Simulation summary

At the PET-OMat-S (machine-learned potential) level, In3S4 (space group P-43m) shows an elastic Debye temperature of 109.5 K. According to SCAN, MnSrF6 (space group P312) has a largest spin moment on one atom of 2.704 μB. At the rev-vdW-DF2 level, InAlSe3 (space group R3m) shows a mean electron mass of 0.11 electron masses. Experimentally, CrS (P63/mmc) has a volume of 14.81 Å³/atom (diffraction). At the HSE06 level, CrS (space group P63/mmc) (remark: not the ground state) shows a volume of 16.7 Å³ per atom.